DFT results

Compound & Symmetry & Case & Functional & Remark & Result & expt. \\
\hline
Zn$_{3}$MgTe$_{4}$ & R3m & - & DFT-PBEsol & - & lowest optical phonon at the zone centre (negative if imaginary) 29.49 cm⁻¹ & - \\
Ni$_{2}$Ta & P6/mmm & keeping the MoNi$_{2}$ lattice & DFT-HSE06 & - & computed band gap 0.0 eV & - \\
CdKSb & P6$_{3}$/mmc & - & PET-OMat-S (machine-learned potential) & - & bulk modulus 20 GPa & - \\
inverse Heusler GaNiFe$_{2}$ & - & - & DFT-PBEsol & - & bulk modulus 200 GPa & - \\
Ga$_{2}$NbTa$_{2}$ & P4/mbm & keeping the Ta$_{2}$NbSi$_{2}$ lattice & DFT-r2SCAN & - & density of states within about 0.2 eV of the Fermi level 0.330 states/eV per atom & - \\
MgCd2WN4 & I-42m & - & vdW-DF-cx & - & computed band gap 1.3 eV & - \\
Ga$_{3}$AuSr & I4mm & - & DFT-r2SCAN & - & computed band gap 0.0 eV & - \\
Cs2Rb3LiF6 & C2, #5 & - & DFT-PBEsol & doubtful & hole mass (harmonic mean over directions) 3.251 m_e & - \\
Ca2SrCl6 & P-62m & on the lattice of Ca2SrBr6 & MACE-MPA-0+D3(BJ) (machine-learned potential) & without LO-TO splitting & highest zone-center phonon frequency 190 cm-1 & - \\
Nb$_{2}$N & P6$_{3}$/mmc & keeping the Mo$_{2}$N lattice & HSE12s+SOC & - & computed band gap 0.0 eV & unstrained Nb2N (hexagonal, P63/mmc): band gap 0 eV (a metal, no gap) \\
Na2YSbTe4 & P2/m & - & DFT-r2SCAN & - & computed band gap 1.2 eV & - \\
Zn$_{3}$CdS$_{3}$Te & P3m1 & -0.75% axial strain in the [1$\bar{1}$00] direction & DFT-PBEsol & - & energy relative to the unstrained cell 0.278 meV/atom; uniaxial stress, positive in tension -0.523 GPa & - \\
orthorhombic TaLaO$_{4}$ & - & +2% axial strain in the [010] direction & r2SCAN+D3(BJ) & - & mean electronic relative permittivity 4.672; long-wavelength refractive index (mean over directions) 2.161 & unstrained TaLaO4 (monoclinic P21/c): electronic permittivity 4.63 (ceramic, 300 K, infrared reflectivity fit) \\
Ge$_{4}$Si & C2/m & - & DFT-HSE06 & - & computed smallest direct gap 1.369 eV & Si0.2Ge0.8 (hexagonal (lonsdaleite, 2H) random alloy, P63/mmc): band gap 0.57 eV (nanostructure, 4 K, photoluminescence) \\
Al$_{2}$GaHf & I4/mmm & - & DFT-r2SCAN & - & resistivity from phonons at 300 K (in the basal plane) 9.385 μΩ cm; resistivity from phonons at 300 K (along c) 11.04 μΩ cm; electron-phonon coupling constant λ 0.236; electrons' mean free path at 300 K 16.03 nm & - \\
Cd$_{3}$HgS$_{3}$Se & R3m & keeping the HgZn$_{3}$S$_{3}$Se lattice & PET-OMAD-S (machine-learned potential) & - & lowest optical phonon at the zone centre (negative if imaginary) -33.30 cm⁻¹ & - \\
Au$_{2}$TiSc & P4/mmm & - & rev-vdW-DF2+SOC & - & density of states within about 0.2 eV of the Fermi level 1.048 states/eV per atom; largest spin moment on one atom 0.820 μB; largest orbital moment on one atom, in size 0.052 μB & - \\
Ti$_{2}$Tl$_{2}$O$_{7}$ & C2/m & - & DFT-r2SCAN & - & mean electron effective mass 0.77 m_e & - \\
GaInPSb & Pmm2 & - & N12 & without LO-TO splitting & highest zone-center phonon frequency 316 cm-1 & - \\
HfRb$_{2}$Br$_{4}$I$_{2}$ & C2/m & +1.2% axial strain in the [010] direction & HISS & - & computed smallest direct gap 4.304 eV & - \\
CsK2Br3 & P-3m1 & - & DFT-r2SCAN & - & volume 40 Å³/atom & - \\
Mg$_{2}$GeSiAs$_{4}$ & I$\bar{4}$ & - & LAK & - & volume 25 Å³/atom & - \\
ScK$_{2}$SbS$_{4}$ & P2/m & - & DFT-PBEsol & - & bulk modulus 48 GPa & - \\
Cr2Ru & Fd-3m & - & DFT-PBEsol & - & density of states within about 0.4 eV of the Fermi level 0.803 states/eV per atom & - \\